Formula & Space group & Case & experiment & Functional & Remark & Result \\
\hline
orthorhombic KNb3O8 (potassium triniobate) & Cmcm, no. 63 & gap: G0W0 & - & G0W0 from r2SCAN & - & calculated lowest direct QP bandgap (G0W0, before subtracting the exciton binding energy) 4.79 eV \\
tetragonal MnNi2Al3 intermetallic & P4/mmm, no. 123 & - & - & r2SCAN meta-GGA & - & cell volume per atom 12.4 Å^3/atom \\
hexagonal Ba5Bi3 intermetallic & P6_3/mcm, no. 193 & - & - & HSE06 hybrid DFT & - & calculated minimum vertical gap between the valence and conduction bands 0.20 eV \\
orthorhombic CuSbTeSe & Pnma, no. 62 & - & - & a learned potential, on a structure that the potential relaxed and DFT didn't & - & MLIP-relaxed volume (no DFT relaxation) 25.49 Å^3/atom; E_f (MLIP energy and geometry, not DFT-relaxed) -0.179 eV atom⁻¹; MLIP energy above competing phases (MLIP-relaxed structure, no DFT relaxation) 24 meV atom⁻¹ \\
orthorhombic GaTaO4 (gallium orthotantalate) & Pnc2, no. 30 & - & GaTaO4 (P2/c): band gap 4.61 eV (powder, diffuse reflectance) & an optimally tuned hybrid with spin-orbit coupling & - & calculated energy band gap 5.61 eV \\
Ni3P2 & C2/m & - & - & r2SCAN, at 300 K with vibrations & - & V(300 K) from r2SCAN with phonon contributions 11.87 Å^3/atom \\
tetragonal calcium manganese oxide CaMn4O5 & I-4, no. 82 & - & - & r2SCAN+U & - & elastic shear modulus 24 GPa; elastic modulus (E) 67 GPa \\
Nb6V3O11 & P-3m1 & - & - & r2SCAN+U & - & density 6.42 g/cm^3; formation energy with respect to competing phases 16 meV atom⁻¹ \\
rhombohedral vanadium chromium manganese silicide V2CrMnSi & R3m, no. 160 & (10-14) facet & - & r2SCAN meta-GGA & may be polar & surface energy per unit area 2.46 J m-2 \\
tetragonal ordered Ag4Br0.5Cl0.5 & P4/nmm, no. 129 & - & - & rev-vdW-DF2 & - & heat of formation -0.14 eV atom⁻¹ \\
In2HfO5 & Pnma & - & - & r2SCAN meta-GGA & - & cell volume per atom 12.8 Å^3/atom \\
cubic silver hafnium sulfide Ag4Hf3S8 & P2_13, no. 198 & - & - & r2SCAN meta-GGA & - & density 6.21 g/cm^3; formation energy with respect to competing phases 9 meV atom⁻¹; cohesive energy 4.74 eV atom⁻¹ \\